## cubic titanium dioxide (Fm-3m, no. 225)
optB88-vdW results
calculated band gap: 1.1 eV
lab value: TiO2 (phase not stated): band gap = 3.05 eV (above 800 K)

## SnZrS4, atomically thin sheet, with the lattice vectors of ZrSnSe4
HSE06 results
calculated band gap: 1.3 eV

## ordered InTe0.25Se0.25S0.5, atomically thin sheet
WC results
calculated band gap: 1.4 eV

## monoclinic ordered Ge0.625Sn0.375 (Pm, no. 6)
RPBE results
calculated band gap: 0.0 eV

## Nb3V3SnGe (Pmm2), -2.4% uniaxial strain along [010]
TPSS results
calculated band gap: 0.0 eV

## La3Al3N2O6 (Cm), +2.4% uniaxial strain along [001]
HSE06@PBE results
calculated band gap: 3.6 eV

## BiSbSe2Te, atomically thin sheet, +2% uniaxial strain along the shortest lattice vector
PBEsol results
calculated band gap: 0.7 eV

## monoclinic ordered Sn0.25Ge0.75Se (Pm, no. 6)
GW (G0W0 from PBE) results
calculated band gap: 0.8 eV

## trigonal ordered Hf0.8Zr0.2Se2 (P-3m1, no. 164)
HSE06@PBE results
calculated band gap: 1.2 eV

## wurtzite zinc sulfide
HSE06@PBE results
calculated band gap: 3.5 eV
lab value: band gap = 3.87 eV

## MgCdS2 (R-3m), -1.5% biaxial strain in the (0001) plane
PBE0@PBE results
calculated band gap: 3.0 eV

## tetragonal Ag4ScKO4 (I-4m2, no. 119), pressurized to 10 GPa
r²SCAN results
calculated band gap: 1.4 eV